r2SCAN+rVV10 predicts that RbMnCrTe₂ (#119) has a formation energy of -0.7 eV per atom.
DFT-PBE gives La₆Mg₇Ag₅ (#189) a formation energy of -0.2 eV per atom.
r2SCANh gives LiSrLaH₆ (#107) a formation energy of -0.6 eV per atom.
DFT (r2SCAN) gives CoMnF₆ (#148) a formation energy of -2.5 eV per atom.
DFT (r2SCAN) predicts that Li₅SmPb₂ (#141) has a formation energy of -0.5 eV per atom.
r2SCAN+rVV10 gives TlAuF₆ (#92) a formation energy of -1.6 eV per atom.
DFT-PBE predicts that VOF₂ (#46) has a formation energy of -2.7 eV per atom.
DFT (r2SCAN) predicts that Ba9Sr40Zn26 (P2/m) has a formation energy of -0.1 eV per atom.
r2SCAN+U gives Li₅Al₃V₂O₁₀ (#12) a formation energy of -2.8 eV per atom.
DFT (r2SCAN) gives Sc₂TiFeIr₄B₂ (#127) a formation energy of -0.9 eV per atom.
r2SCAN+U+rVV10 gives Na3CrCl5 (Cmmm) a formation energy of -1.7 eV per atom.
DFT (r2SCAN) gives YbCd₂Sb₂ (#164) a formation energy of -0.6 eV per atom.
r2SCANh gives KUS₂ (#166) a formation energy of -2.0 eV per atom.
DFT (r2SCAN) predicts that Ca₅Rh₉Si₄ (#187) has a formation energy of -0.8 eV per atom.
r2SCAN+rVV10 gives C₃N₄ (#160) a formation energy of 0.3 eV per atom.
DFT (r2SCAN) predicts that Sr2N3 (P1) has a formation energy of -0.6 eV per atom.
DFT-PBE predicts that ThMn₂AlGe (#107) has a formation energy of -0.3 eV per atom.
DFT-PBE gives LiScS₂ (#141) a formation energy of -1.8 eV per atom.
r2SCAN+rVV10 gives PbPdBr6 (R-3) a formation energy of -0.5 eV per atom.
DFT (r2SCAN) gives CsCuCl₃ (#15) a formation energy of -1.4 eV per atom.
When AgCd (Pm-3m) is measured, the formation enthalpy is -18 kJ/mol. DFT (r2SCAN) gives AgCd (#227) a formation energy of 0.0 eV per atom.
r2SCAN+rVV10 gives K₂Cd₃Te₄ (#72) a formation energy of -0.8 eV per atom.
In the lab, VO (NaCl type, Fm-3m) shows a formation enthalpy of -2.23 eV/atom. r2SCAN+U predicts that VO (#38) has a formation energy of -2.1 eV per atom.
DFT-PBE predicts that RbNbF6 (P42/mmc) has a formation energy of -3.1 eV per atom.
r2SCAN+U predicts that RbFeF₄ (#57) has a formation energy of -2.8 eV per atom.
DFT (r2SCAN) gives InOsO₄ (#14) a formation energy of -1.4 eV per atom.
r2SCANh predicts that RbFeZnAs₂ (#119) has a formation energy of -0.5 eV per atom.
DFT-PBEsol predicts that ErZnF₅ (#71) has a formation energy of -3.3 eV per atom.
DFT (r2SCAN) gives Cu4V2O9 (P1) a formation energy of -1.5 eV per atom.
DFT-PBE gives NaLiTe (#62) a formation energy of -1.0 eV per atom.
Experimentally, KBF4 (orthorhombic, Pnma) has a formation enthalpy of -1886 kJ/mol, or -3.258 eV/atom. DFT-PBE predicts that KBF4 (Cc) has a formation energy of -3.0 eV per atom.
DFT (r2SCAN) predicts that ScZn₂Sn (#123) has a formation energy of -0.4 eV per atom.